When rock-salt HfC in Fm-3m is calculated with GGA-PBE, the density of states within about 0.2 eV of the Fermi level is 0.142 states/eV per atom.

We ran PET-OMat-S (machine-learned potential) on tetragonal Ba₂FeMoSe₆ in I4/m, tetragonal and found that its shear modulus (Hill average) is 15.85 GPa, its Young's modulus (Hill average) is 42.08 GPa, its elastic constant C11 is 107.6 GPa, its elastic constant C12 is 17.63 GPa, its elastic constant C13 is 32.29 GPa and its elastic constant C33 is 35.44 GPa.

When unstrained Ta2O5 (phase not stated) is measured, the density is 8.2 g/cm³ (given as specific gravity). When orthorhombic tantalum pentoxide in Pmm2, orthorhombic (-0.8% axial strain in the [010] direction) is calculated with GGA-PBE, the lattice constant a is 3.865 Å, the lattice constant b is 7.357 Å, the lattice constant c is 6.252 Å, the density is 8.256 g/cm³, the mean distance to the nearest neighbour is 1.947 Å and the shortest distance from O to its first shell of neighbours is 1.931 Å.

When AgI (P63mc) is measured, the band gap is 2.8 eV. We ran PBE+D3(BJ) on silver iodide-IV and found that its computed smallest direct gap is 1.247 eV.

When cubic BST50 in Fm-3m, cubic is calculated with GGA-PBEsol (remark: without LO-TO splitting), the highest zone-center phonon frequency is 781 cm⁻¹.

When B2 TiRu in Pm-3m (-2.4% uniaxial strain along [110]) is calculated with PET-OMat-S (machine-learned potential), the energy relative to the unstrained cell is 6.919 meV/atom and the uniaxial stress, positive in tension is -6.322 GPa.

When NaAuF4 in I4/mcm is calculated with MS2 (remark: doubtful: it includes the strain energy of another functional's geometry), the formation energy is -1.70 eV per atom.

When rhombohedral ordered In₀.₈Ga₀.₂Sb in R3m, rhombohedral (uniaxial ε_[11-20] = +1%, ε⊥ = 0) is calculated with PET-OMAD-S (machine-learned potential), the energy relative to the unstrained cell is 0.774 meV/atom and the uniaxial stress, positive in tension is 0.724 GPa.